First-principles data

DFT (LDA) gives hexagonal AuAl (space group P63/mmc) (lattice fixed to that of AuSn) a density of electronic states g(E) within roughly 0.2 eV on either side of the Fermi level of 0.506 states/eV per atom and a ⟨vF⟩ of 8.569 10⁵ m/s.
rev-vdW-DF2 gives rhombohedral CaTl2O2 (space group R-3m) (remark: doubtful) a hole eff. mass (directional harmonic avg.) of 0.704 m₀.
DFT-r2SCAN predicts that orthorhombic SrCu2GaSn (space group Imm2) has a density of electronic states g(E) within roughly 0.2 eV on either side of the Fermi level of 0.457 states/eV per atom, a Hill-averaged shear modulus GH of 31.51 GPa, a modulus of elasticity (Hill average) of 81.81 GPa, a Poisson's ratio (Voigt–Reuss–Hill average) of 0.298, a vL (polycrystal) of 4.087 km s⁻¹ and an aggregate shear-wave velocity VS of 2.192 km s⁻¹.
DFT-HSE06 predicts that NiCu3 (space group Pm-3m) (on the lattice of PtCu3) has a density of electronic states g(E) within roughly 0.2 eV on either side of the Fermi level of 0.350 states/eV per atom and a largest local spin magnetic moment μ_spin of 0.094 μ_B.
DFT-PBEsol gives tetragonal W4GaGe (space group P4/mmm) a density of electronic states g(E) within roughly 0.2 eV on either side of the Fermi level of 0.784 states/eV per atom, a Drude plasma energy ħω_p averaged over directions of 5.026 eV, a basal-plane Drude plasma energy ħω_p of 4.555 eV, an unscreened plasma frequency along c of 5.856 eV, a ⟨ρλ⟩ (orientational average) of 9.756 10⁻¹⁶ Ω m² and a basal-plane ρλ of 10.92 10⁻¹⁶ Ω m².
MS0 predicts that SrMn2P2 (space group P-3m1) (remark: doubtful: the cells may be in different spin or electronic states, so their differences needn't come from the stated change) has a density of electronic states g(E) within roughly 0.2 eV on either side of the Fermi level of 0.603 states/eV per atom and a spin polarization near EF of -9.97 %.
DFT-r2SCAN gives A15 Nb3Bi a density of electronic states g(E) within roughly 0.4 eV on either side of the Fermi level of 0.570 states/eV per atom, a Hill-averaged shear modulus GH of 71.53 GPa, a modulus of elasticity (Hill average) of 188.0 GPa, a single-crystal elastic constant C11 of 305.5 GPa, a single-crystal elastic constant C12 of 100.5 GPa and a single-crystal elastic constant C44 of 56.04 GPa.
DFT (LDA) gives triclinic BeZnI3Br (space group P1) (remark: doubtful) a me* of 0.56 m₀.
WC gives orthorhombic BaY2S2Se2 (space group Cccm) (lattice fixed to that of BaIn2S2Se2) a computed minimum vertical band gap of 1.892 eV.
PET-OMAD-S (machine-learned potential) predicts that CuAg (space group Pmmn) (remark: without LO-TO splitting) has an ω_max(Γ) of 213 cm⁻¹.
WC gives trigonal ordered Mg0.25Cd0.25Hg0.5S (space group P3m1) (remark: doubtful: it includes the strain energy of another functional's geometry) a ΔEf of -0.61 eV atom⁻¹.
DFT-HSE06 gives orthorhombic ordered Mg0.75Hg0.25O (space group Pmmm) a computed minimum vertical band gap of 2.818 eV.
DFT-HSE06 gives orthorhombic HfNbC (space group Fmmm) a ΔEf of -0.21 eV atom⁻¹.
DFT-PBEsol gives tetragonal iron diantimonide (FeSb2) (space group I4/mcm) a net spin moment of 0.65 μB per atom.
PET-OMat-S (machine-learned potential) predicts that hexagonal magnesium boron nitride (ε_[1-100] = -1.5%, uniaxial) has a volume per atom of 12.6 A^3/atom. As measured, unstrained Mg3BN3 (P63/mmc) has a volume of 12.46 Å³/atom (diffraction).
DFT-HSE06 predicts that TlMgYCl6 (space group P312) has a lowest zone-center optical phonon frequency (negative if imaginary) of 34.71 cm⁻¹.
MACE-MPA-0 (machine-learned potential) predicts that tetragonal Nb3WMo4 (space group P4/mmm) has a Hill-averaged shear modulus GH of 92.12 GPa, a modulus of elasticity (Hill average) of 249.0 GPa, a single-crystal elastic constant C11 of 507.6 GPa, a single-crystal elastic constant C12 of 162.4 GPa, a single-crystal elastic constant C13 of 165.5 GPa and a single-crystal elastic constant C33 of 513.6 GPa.
vdW-DF3-opt1 gives hexagonal close-packed aluminum (ε_[0001] = +1.6%, uniaxial) (remark: without LO-TO splitting) an ω_max(Γ) of 289 cm⁻¹.
DFT-r2SCAN gives ruthenium metal (Ru) a unit-cell parameter a of 2.706 Å, a lattice parameter c of 4.272 Å, a density of 12.39 g/cm^3, an average nearest-neighbor distance of 2.646 Å and a mean separation ⟨d⟩ between ruthenium and its 12 closest neighbors of 2.676 Å. When it is measured, a = 2.704, c = 4.282 Å (hcp, 298 K) and the density is 12.45 g/cm³ (hexagonal).
DFT-r2SCAN gives rhombohedral NbInO2 (space group R-3m) (remark: without LO-TO splitting) an ω_max(Γ) of 490 cm⁻¹.
r²SCAN+D3(BJ) gives trigonal ordered W0.5Mo0.5S1.75Se0.25 (space group P3m1) (-1.5% (0001) biaxial strain) a strain energy of 7.729 meV per atom and an avg. in-plane stress (+ = tension) of -4.638 GPa.
PET-OMat-S (machine-learned potential) predicts that cubic ordered NiSn1.25Ge0.75 (space group P-43m) (ε_[001] = +1.6%, uniaxial) has a volume per atom of 19.0 A^3/atom.
DFT (LDA) predicts that rhombohedral Sc3As2 (space group R-3m) has a density of electronic states g(E) within roughly 0.2 eV on either side of the Fermi level of 0.885 states/eV per atom.
DFT-PBEsol predicts that trigonal Ba2Cd2O2SeTe (space group P3m1) has a Debye temperature (elastic) of 207.1 K.
DFT-r2SCAN predicts that RuPtZnAl (space group F-43m) has a unit-cell parameter a of 6.011 Å, a density of 11.88 g/cm^3 and an average nearest-neighbor distance of 2.603 Å.
SCAN+rVV10 predicts that orthorhombic Hf3SeS (space group Cmcm) (remark: doubtful: it includes the strain energy of another functional's geometry) has a ΔEf of -1.14 eV atom⁻¹.
DFT-PBEsol predicts that orthorhombic La4CuIn3 (space group Pmm2) (ε_[010] = -1%, uniaxial) has a density of electronic states g(E) within roughly 0.2 eV on either side of the Fermi level of 1.077 states/eV per atom, a strain energy of 0.245 meV per atom and a uniaxial stress (+ tensile, − compressive) of -0.242 GPa.
DFT (LDA) predicts that Ca2AuP (space group Fm-3m) has a Poisson's ratio (Voigt–Reuss–Hill average) of 0.263, a vL (polycrystal) of 4.430 km s⁻¹, an aggregate shear-wave velocity VS of 2.511 km s⁻¹ and a Debye temperature (elastic) of 300.8 K.
SevenNet-0 (machine-learned potential) predicts that trigonal RbLiPtF6 (space group P312) has a compression modulus of 26 GPa.
r²SCAN+rVV10 gives cubic TaTiFe4 (space group F-43m) (remark: doubtful) a ΔEf of -0.15 eV atom⁻¹.
DFT-PBEsol gives trigonal ordered Sr0.5Ca0.5HgSn (space group P3m1) a density of 7.935 g/cm^3, an average nearest-neighbor distance of 2.995 Å, a unit-cell parameter a of 4.859 Å, a lattice parameter c of 7.843 Å and a mean first-shell distance ⟨R⟩ for the Hg site of 2.989 Å.
DFT-r2SCAN gives orthorhombic ordered CaTe0.2Se0.8 (space group Immm) (remark: without LO-TO splitting) an ω_max(Γ) of 242 cm⁻¹.